Calculated properties

lithium lutetium tantalum oxide LiLu₂TaO₆ in No. 14 / AK13 / computed band gap 4.79 eV
MgMoN2 in P63/mmc, +3% biaxial strain in the (0001) plane, other dimensions held / r2SCAN / computed minimum direct energy gap 1.632 eV
beryllium silver titanium sulfide BeAg₂TiS₄ in No. 121 / HSE06 / volume per atom 20.3 Å³ per atom
ordered Zr₀.₇₅Ti₀.₂₅O₂ in No. 215, under biaxial strain of -0.8% in the (001) plane / SevenNet-l3i5 (machine-learned potential) / volume per atom 11.2 Å³ per atom
InCu3O2 in R-3m / r2SCAN / volume per atom 15.7 Å³ per atom
AgCu5 in P-62m, on the lattice of AgZn5 / PBEsol (remark: doubtful: a control may not isolate what it is meant to, or may not be quite as described) / electron-phonon resistivity at 300 K 6.4 uOhm cm
Ba₂LaSbO₆ in No. 12, keeping the Ba₂LaBiO₆ lattice / r2SCAN+D3(BJ)-ATM / computed band gap 4.45 eV
strontium nickel arsenide SrNi₂As₂ in No. 139, under biaxial strain of +1.5% in the (100) plane / MACE-MPA-0 (machine-learned potential) / volume per atom 18.4 Å³ per atom
aluminum ruthenium arsenide AlRuAs in No. 129 / HSEsol / lowest optical phonon frequency at Γ (imaginary shown as negative) 97.21 cm^-1
Pb₄CdSTe₄ in No. 166, under biaxial strain of -1.6% in the (0001) plane / GW (G₀W₀@r2SCAN) / computed band gap 0.75 eV
WC-type MoP, under biaxial strain of -1% in the (11-20) plane / PET-OMat-S (machine-learned potential) (remark: without LO-TO splitting) / highest phonon wavenumber at q = 0 (without LO–TO splitting) 412 cm^-1; vs expt.: unstrained MoP (P-6m2): highest zone-centre phonon 409 cm⁻¹ (single crystal, Raman at room temperature)
LuSi in Cmcm / HISS / mean density of states in a window of roughly ±0.2 eV centred on E_F 0.348 states/eV per atom